DFT results

When orthorhombic InNaO6Te2 in Pbca, #61 (structure relaxed at the r²SCAN level) is calculated with HISS, the calculated E_gap is 4.96 eV.

We ran r2SCAN on NaClO3 in P213 and found that its atomic volume is 14.1 Å3/atom. Experimentally, it has a volume of 14.12 Å³/atom (diffraction).